DFT results

formula	symmetry	case	experiment	theory	remark	result
Al<sub>3</sub>GaIn<sub>2</sub>N<sub>6</sub>	Cm, monoclinic	+1.5% [100]/[010] shear strain	-	PBE	-	calculated VBM–CBM gap 1.64 eV
ordered NiS<sub>0.5</sub>Se<sub>0.5</sub>	P-6m2, hexagonal	-	-	PBE	-	near-Fermi-level density of states (DOS, window half-width ≈ 0.2 eV) 0.664 states/eV per atom; G<sub>Hill</sub> 13.09 GPa; Young's modulus (Voigt–Reuss–Hill average) 37.95 GPa; stiffness matrix element C11 163.4 GPa; stiffness matrix element C12 120.2 GPa; stiffness matrix element C13 95.96 GPa
cubic antiperovskite Ca<sub>3</sub>NSb	-	at the lattice parameters of Ca<sub>3</sub>NBi	-	PBEsol	-	calculated minimum direct band gap 0.357 eV
Ti<sub>5</sub>SiN<sub>8</sub>	I-4, tetragonal	ε_[100] = -1%, uniaxial	-	PBE	doubtful: the differences between the cells may be largely numerical noise or rounding	avg. NN distance r<sub>NN</sub> 1.857 Å
SnSi<sub>5</sub>Ge<sub>6</sub>	Pmm2, orthorhombic	ε_[010] = +1.5%, uniaxial	-	PBEsol	doubtful: the gap is so narrow that the bands may be crossed or inverted	calculated VBM–CBM gap 0.04 eV
WSSe	-	two-dimensional crystal, both in-plane lattice constants changed by +1.2%	-	PBE	without LO-TO splitting	highest phonon wavenumber at q = 0 (without LO–TO splitting) 406 cm-1
spinel Al<sub>2</sub>CdSe<sub>4</sub>	-	at the lattice parameters of CdCr<sub>2</sub>Se<sub>4</sub>	unstrained Al2CdSe4 (I-4): band gap = 2.95 eV (single crystal, 295 K, transmittance and reflectance)	revPBE	-	calculated VBM–CBM gap 1.51 eV
ScGe<sub>2</sub>SbTe<sub>5</sub>	P3m1, trigonal	(0001) in-plane biaxial strain of -3%	-	rev-vdW-DF2	-	out-of-plane strain ε<sub>⊥</sub> for the (0001) orientation 2.426 %
Cu<sub>3</sub>MnK<sub>4</sub>F<sub>12</sub>	Cmmm, orthorhombic	-	-	r2SCAN	-	largest on-site spin moment 4.400 μ_B
HfTiBN	R3m	-	-	LAK	-	calculated VBM–CBM gap 0.00 eV
InYSc<sub>2</sub>O<sub>6</sub>	R3, rhombohedral	-	-	HSE03	-	calculated minimum direct band gap 5.040 eV
Re2S3Se	P3m1, trigonal	-	-	PBE+D3(BJ)	-	lowest zone-center optical phonon frequency (negative if imaginary) 28.67 cm-1
LaYH6O6	P-6	-	-	r2SCAN	-	cell parameter a 6.414 Å; length of lattice vector c 3.674 Å; ρ<sub>calc</sub> 4.184 g/cm3; avg. NN distance r<sub>NN</sub> 1.184 Å; shortest La nearest-neighbour distance 2.538 Å; first-shell La bond distance (max.) 2.551 Å
TaTiCN	P4/mmm	-	-	PBEsol	-	calculated VBM–CBM gap 0.00 eV
Ga<sub>3</sub>PAsSb	P3m1, trigonal	-	-	PET-OMat-S (machine-learned potential)	without LO-TO splitting	highest phonon wavenumber at q = 0 (without LO–TO splitting) 327 cm-1
MnLaSi<sub>2</sub>O<sub>7</sub>	Cmme, orthorhombic	-	-	PBE+U	-	largest on-site spin moment 3.860 μ_B
CuAgS	Cmcm, orthorhombic	+2.4% axial strain along [100] at fixed cross-section	-	PBEsol	-	strain-induced change in total energy 3.714 meV per atom; uniaxial stress (+ tensile, − compressive) 2.973 GPa
ZrTa5C6	P-3m1	-3% biaxial strain in the (0001) plane, other dimensions held	-	PBE	-	avg. NN distance r<sub>NN</sub> 2.202 Å; shortest Ta nearest-neighbour distance 2.185 Å; first-shell Ta bond distance (max.) 2.208 Å
CoMnAs<sub>4</sub>	P2/m, monoclinic	(001) in-plane biaxial strain of +1%	-	PBEsol	-	volume 15.2 Å3/atom
LiSe<sub>2</sub>NbO<sub>7</sub>	Cmcm, orthorhombic	-	-	PBE+D3(BJ)	without LO-TO splitting	highest phonon wavenumber at q = 0 (without LO–TO splitting) 909 cm-1
ordered SnSe<sub>0.5</sub>Te<sub>0.5</sub>	Pmn2<sub>1</sub>, orthorhombic	-	-	LDA	doubtful	m<sub>e</sub>* 0.23 m₀
VN	P6<sub>3</sub>/mmc, hexagonal	-	VN (Fm-3m): volume = 8.79 Å³/atom (diffraction)	WC	-	volume 8.5 Å3/atom
Cu2InGaO4	P-3m1	-	-	PBE	without LO-TO splitting	highest phonon wavenumber at q = 0 (without LO–TO splitting) 692 cm-1
ordered Hf<sub>0.4</sub>Zr<sub>0.6</sub>O<sub>2</sub>	C2/m, monoclinic	-	-	SevenNet-0 (machine-learned potential)	-	lowest zone-center optical phonon frequency (negative if imaginary) 92.93 cm-1
Ge2SSe	-	sheet	-	PBE	-	ionisation energy 4.96 eV
Ga<sub>3</sub>InCd<sub>2</sub>O<sub>8</sub>	R-3m, rhombohedral	-	-	PBEsol	-	ε(0) 11.8
ZrHfSi<sub>2</sub>O<sub>8</sub>	Cmm2, orthorhombic	-	-	r2SCAN	-	m<sub>e</sub>* 1.94 m₀
ordered SnS<sub>1.75</sub>Se<sub>0.25</sub>	P3m1, trigonal	-	-	PBE+D3(BJ)	-	m<sub>e</sub>* 0.37 m₀
NiCo<sub>2</sub>Ru	P4/mmm, tetragonal	-	-	SCAN	-	near-Fermi-level density of states (DOS, window half-width ≈ 0.2 eV) 0.827 states/eV per atom; Fermi-surface average of v<sub>F</sub> 3.265 10⁵ m/s; spin polarization P close to the Fermi level -25.56 %; largest on-site spin moment 1.948 μ_B
Sb	P63/mmc	-	volume = 25.11 Å³/atom (diffraction)	PBEsol	-	volume 26.2 Å3/atom
TaSi<sub>2</sub>C<sub>3</sub>	P3m1, trigonal	(0001) in-plane biaxial strain of +1%	-	PET-OMat-S (machine-learned potential)	-	volume 11.9 Å3/atom
cubic NbSrO<sub>3</sub>	-	-	-	PBE	-	bulk modulus 174 GPa